Computed values

| crystal | symmetry | method | net magnetization [μB/atom] | lab value |
|---|---|---|---|---|
| La$_2$SnO$_5$ (lanthanum tin oxide) | Pnma, #62 | DFT-r2SCAN | 0.00 | - |
| 3R-cuprous ferrite | - | r2SCAN+U | 0.00 | saturation moment per atom = 1.25 μB (delafossite, rhombohedral, powder, in a saturating field, 8 K, pulsed-field magnetization) |